First-principles data

GLLB-SC run on Ba2SnTiO6 in P4mm finished: computed band gap = 4.6 eV
DFT (PBE) run on Cd3Zn3STe5 in Cm finished: computed lowest direct bandgap = 0.697 eV
PBE0 run on α-quartz GeO2 in P3221 finished: computed lowest direct bandgap = 6.165 eV; vs experiment: band gap = 6.6 eV (hexagonal, quartz type)
optB88-vdW run on NiV2S4 in C2/m, +2.25% shear strain between [100] and [010] finished: density of states within about 0.2 eV of the Fermi energy = 0.758 states/eV per atom, strain-induced change in total energy = 1.026 meV per atom, shearing stress = 0.969 GPa
DFT (PBEsol) run on Mo3SnS8 in P-6m2 (remark: doubtful: it includes the strain energy of another functional's geometry) finished: formation energy from the elements = -0.7 eV per atom
MACE-MPA-0 (machine-learned potential) run on Pb2HfSnO6 in Pmm2 finished: formation energy from the elements = -2.1 eV per atom
WC run on K2PtH6 in Fm-3m, +2.4% biaxial strain in the (110) plane, other dimensions held finished: computed band gap = 4.0 eV
DFT (PBEsol) run on KSbO3 in Pnma finished: crystal density = 5.555 g/cm^3, average nearest-neighbor distance = 2.128 Å, length of lattice vector a = 5.606 Å, b-axis lattice constant = 7.933 Å, length of lattice vector c = 5.615 Å, min. NN distance for K = 2.694 Å
DFT (PBE) run on Hf4Zr3Sn in Pmm2 finished: density of states within about 0.2 eV of the Fermi energy = 0.907 states/eV per atom
MS2 run on La2RuAlO6 in I4/m finished: net magnetic moment μ = 0.1 μ_B/atom
r2SCAN meta-GGA run on TiHfNbN3 in P3m1 finished: formation energy from the elements = -1.7 eV per atom
SevenNet-0 (machine-learned potential) run on BiInO3 in C2/m finished: volume per atom = 15 Å³ per atom; vs experiment: BiInO3 (Pna21): volume = 13.99 Å³/atom (diffraction)
MACE-MPA-0 (machine-learned potential) run on ordered Mg0.5Zn0.5O in Ima2, +1.5% uniaxial strain along [010] finished: strain-induced change in total energy = 1.024 meV per atom, uniaxial tensile stress (negative in compression) = 1.763 GPa
rSCAN run on rutile-type ZrO2 in P42/mnm finished: computed lowest direct bandgap = 4.183 eV; vs experiment: ZrO2 (monoclinic, P21/c): smallest direct gap = 5.3 eV (electron energy loss spectroscopy)
DFT (PBEsol) run on PtAgCuAl in Pmmm finished: formation energy from the elements = -0.4 eV per atom
CHGNet 0.3.0 (machine-learned potential) run on thortveitite-type Mg2As2O7, -1.6% uniaxial strain along [100] finished: strain-induced change in total energy = 0.905 meV per atom, uniaxial tensile stress (negative in compression) = -1.643 GPa
DFT-LDA run on Ru2CoCu in Pmm2 finished: density of states within about 0.2 eV of the Fermi energy = 1.200 states/eV per atom, mean Fermi speed = 2.527 10⁵ m/s, near-EF spin polarization = -23.13 %, maximum atom-resolved spin moment = 1.294 μ_B
B3LYP run on ordered Ge0.5Si0.5O2 in F-43m finished: computed band gap = 6.0 eV
DFT (PBE) run on ordered In0.5Ga0.5Se, nanosheet, -0.8% uniaxial strain in its plane, at right angles to a shortest lattice vector (remark: doubtful) finished: ionisation energy = 5.8 eV
MACE-MPA-0 (machine-learned potential) run on ScAs in P63/mmc, started as wurtzite finished: ΔE relative to the B1 phase = 212.7 meV per atom
DFT (PBEsol) run on InAlO3 in R32 finished: static k value = 13
r2SCAN meta-GGA run on ordered SnSe0.5Te0.5 in Cm finished: volume per atom = 31 Å³ per atom
DFT-LDA run on wurtzite AlAs in P63mc, -1.5% biaxial strain in the (0001) plane finished: lowest optical phonon frequency at Γ (imaginary shown as negative) = 65.77 cm^-1, mean electronic dielectric constant ε∞ = 9.407; vs experiment: unstrained AlAs (sphalerite, F-43m): electronic permittivity = 8.16 (extrapolated to high frequency)
PBE+U run on BaMnC2O6 in R-3c finished: volume per atom = 13 Å³ per atom